Computed values

With SCAN0, we obtain for SiC (#156) (+2.25% shear deformation between [11$\bar{2}$0] and [0001]) a calculated minimum direct energy gap of 4.842 eV and a median ħω of optical transitions of 9.702 eV. Measurements on unstrained SiC (cubic, F-43m) find a smallest direct gap of 6.0 eV (300 K).
With MS0, we obtain for MgCdAgInS4 (Cm) (+5.4% shear strain between [001] and [010]) an optical absorption threshold at 10 per micron of 3.268 eV, a reflectivity R(λ = 589 nm) of 17.80 %, a refractive index at a wavelength of 589 nm of 2.445, an extinction coefficient at 589 nm of 0.171, a refractive index at a wavelength of 193 nm of 2.232 and an extinction coefficient at 193 nm of 1.286.
Calculations on C$_{14}$H$_{14}$N$_4$O$_4$ (#2) (+1.5% biaxial strain parallel to (001)) with r2SCAN+D3(BJ) yield an energy relative to the unstrained structure of 0.208 meV per atom and a mean biaxial stress (tension positive) of 0.236 GPa.
With EAM (force field), we obtain for Co$_3$NiCu$_2$ (#99) (+1% biaxial strain parallel to (001)) an energy relative to the unstrained structure of 1.019 meV per atom and a mean biaxial stress (tension positive) of 1.419 GPa.
Calculations on Pt6Cu8SnPb (P-1) with r2SCAN yield a maximum first-shell Pt–neighbour separation r$_{max}$ of 2.864 Å.
With PET-MAD-S 1.6 (machine-learned potential), we obtain for CuPt-ordered In$_2$PAs a Hill shear modulus of 26.45 GPa, a polycrystalline Young's modulus (Hill) of 69.23 GPa, a ΔE relative to P3m1 of -8.40 meV per atom, a polycrystalline Poisson's ratio ν (Hill average) of 0.309, a Vickers hardness (empirical model) of 3.994 GPa and a v$_L$ (polycrystal) of 4.307 km s⁻¹.
With r2SCAN, we obtain for CoIn$_2$PbO$_6$ (#146) a net spin moment of 0.30 μ_B/atom.
Calculations on PdPt4 (C2/m) (-1% uniaxial strain along [010]) with PBEsol yield a DOS near E$_F$ (about ±0.2 eV) of 1.825 states/eV per atom, an energy relative to the unstrained structure of 0.880 meV per atom and a stress along the uniaxial loading direction (positive for tension) of -2.271 GPa.
With GW (G0W0 from r2SCAN), we obtain for NiWO4 (P2/c) (spins up-down-up-down) a calculated E$_{gap}$ of 3.11 eV. In the lab, NiWO4 (monoclinic wolframite, P2/c) shows a band gap of 3.0 eV (powder, 300 K, optical absorption).
With SevenNet-l3i5 (machine-learned potential), we obtain for Ti$_3$VN$_2$ (#74) a formation energy from the elements of -1.26 eV per atom.
Calculations on Na$_2$MoF$_6$ (#162) (-0.75% biaxial strain parallel to (10$\bar{1}$0)) with PBEsol yield a net spin moment of 0.22 μ_B/atom.
With sX-LDA, we obtain for HfZrMoTiO$_8$ (#16) (-0.8% uniaxial strain parallel to [010]) a calculated E$_{gap}$ of 2.13 eV.
With HISS, we obtain for As$_3$SeS$_2$Cl$_3$ (#1) (P1 atomic arrangement with 33% mixed pairs) a calculated E$_{gap}$ of 0.55 eV.
With MS-B86bl, we obtain for Sc$_4$SbTe$_3$ (#13) (remark: doubtful: it includes the strain energy of another functional's geometry) an E − E(I4/mmm ordering) of -0.690 meV per atom.
Calculations on CaPd4O8 (R-3m) (-1.5% biaxial strain in the (0001) plane) with PBEsol yield an atomic volume of 13.7 Å³/atom.
With r2SCAN, we obtain for MnAu$_2$ (#12) (with the lattice vectors of MnPd$_2$) a DOS near E$_F$ (about ±0.2 eV) of 0.374 states/eV per atom and a max. atomic spin moment m$_s$ of 4.069 μ_B. When unstrained MnAu2 (CaC2 type, I4/mmm) is measured, the ordered moment is 3 μB (for Mn).
Calculations on CaCoRh$_4$P$_2$ (#71) (with the lattice vectors of SrCoRh$_4$P$_2$) with r2SCAN yield a calculated E$_{gap}$ of 0.00 eV.
Calculations on Li$_2$BaCrO$_4$ (#121) (with the lattice vectors of Li$_2$SrCrO$_4$) with PBEsol yield a second-order elastic constant C$_{44}$ of 13.38 GPa, a max. atomic spin moment m$_s$ of 1.513 μ_B, a polycrystalline Poisson's ratio ν (Hill average) of 0.394, a v$_L$ (polycrystal) of 5.907 km s⁻¹, a polycrystalline transverse sound velocity of 2.468 km s⁻¹ and a Debye temperature from elastic wave velocities of 367.8 K.
With PET-OMat-S (machine-learned potential), we obtain for Cr$_3$Hf$_2$Ta$_3$C$_8$ (#10) a formation energy from the elements of -0.40 eV per atom.
Calculations on Ta4MoRuC2N4 (Cm) ((001) in-plane biaxial strain of +1%) with HSE06 yield a DOS near E$_F$ (about ±0.4 eV) of 0.260 states/eV per atom.
With PBEsol, we obtain for Pt$_2$ZnAl$_2$ (#164) (at p = 8 GPa) an atomic volume of 15.1 Å³/atom.
With HISS, we obtain for C$_5$FeO$_5$ (#15) (remark: doubtful) a reciprocal of the direction-averaged inverse hole effective mass of 6.629 m₀.
Calculations on CaCoNiGe2 (P42/mmc) with MACE-MPA-0 (machine-learned potential) yield an atomic volume of 16.5 Å³/atom.
With r2SCAN, we obtain for Pb2LiCuS2F2 (P-4m2) an average electron effective mass of 0.40 m₀.